DFT results

Task: estimate the PET-MAD-S 1.6 (machine-learned potential) result for Y2Au2Zn [Cmmm] (remark: without LO-TO splitting).
Answer: top zone-centre optical mode 186 cm^-1

Q: What does GGA-PBEsol give for rutile SnO2 [P42/mnm] (+1.5% biaxial strain in the (100) plane, other dimensions held) (remark: without LO-TO splitting)?
A: The top zone-centre optical mode is 698 cm^-1.
Measurements on unstrained SnO2 (rutile, P42/mnm) find a highest zone-centre phonon of 782 cm⁻¹ (single crystal, B2g, Raman active).

Q: What does PBEsol+D3 give for gamma-H4NBr (remark: without LO-TO splitting)?
A: The top zone-centre optical mode is 3091 cm^-1.
Experiment gives H4NBr (phase II, disordered cubic (CsCl type), P-43m) a highest zone-centre phonon of 3135 cm⁻¹ (single crystal, 300 K, F2 N-H stretch (nu3), highest Raman-active fundamental, Raman scattering).

Q: What does r²SCAN give for YCd2AsO6 [R3] (remark: without LO-TO splitting)?
A: The top zone-centre optical mode is 739 cm^-1.

Task: estimate the SevenNet-0+D3(BJ) (machine-learned potential) result for Sr6SnSiNF [F-43m] (remark: without LO-TO splitting).
Answer: top zone-centre optical mode 360 cm^-1

Q: What does GGA-PBEsol give for LaIrZn [P-6m2] (remark: without LO-TO splitting)?
A: The top zone-centre optical mode is 221 cm^-1.

Q: What does MACE-MPA-0 (machine-learned potential) give for NaCeS2 [R-3m] (in the NaCeSe2 lattice) (remark: without LO-TO splitting)?
A: The top zone-centre optical mode is 213 cm^-1.

Q: What does SevenNet-l3i5 (machine-learned potential) give for SnSe2O6 [P2_1/c] (under biaxial strain of -2.4% in the (100) plane) (remark: without LO-TO splitting)?
A: The top zone-centre optical mode is 826 cm^-1.

Task: estimate the HSE result for ScPt5Al2 [I4/mmm] (remark: without LO-TO splitting).
Answer: top zone-centre optical mode 363 cm^-1

Q: What does CHGNet 0.3.0 (machine-learned potential) give for BeZn2Se3 [P3m1] (under 1 GPa pressure) (remark: without LO-TO splitting)?
A: The top zone-centre optical mode is 544 cm^-1.
In the lab, BeZn2Se3 (alloy, F-43m) at ambient pressure shows a highest zone-centre phonon of 466 cm⁻¹ (Raman backscattering).

Q: What does rev-vdW-DF2 give for CaSbS2Br [C2/m] (remark: without LO-TO splitting)?
A: The top zone-centre optical mode is 308 cm^-1.

Task: estimate the GGA-PBEsol result for TiRh4 [I4/m] (remark: without LO-TO splitting).
Answer: top zone-centre optical mode 234 cm^-1

Task: estimate the GFN1-xTB (tight binding) result for InGaAl2P4 [P-42m] (remark: without LO-TO splitting).
Answer: top zone-centre optical mode 370 cm^-1

Task: estimate the HSE result for Sc3Zn2Ga [P-3m1] (under biaxial strain of +0.8% in the (0001) plane) (remark: without LO-TO splitting).
Answer: top zone-centre optical mode 234 cm^-1

Q: What does r²SCAN give for Ga2Si2S3O3 [P1] (remark: without LO-TO splitting)?
A: The top zone-centre optical mode is 964 cm^-1.

Q: What does PET-OMAD-S (machine-learned potential) give for Al4N2PAs [Pm] (remark: without LO-TO splitting)?
A: The top zone-centre optical mode is 636 cm^-1.